Formula, Symmetry, Theory, Bulk resistivity at room temperature [uOhm cm], experimental value
ZrSi2, "P42/nmc, no. 137", r²SCAN, 22.4, ZrSi2 (Cmcm): resistivity = 35 μΩ cm (295 K)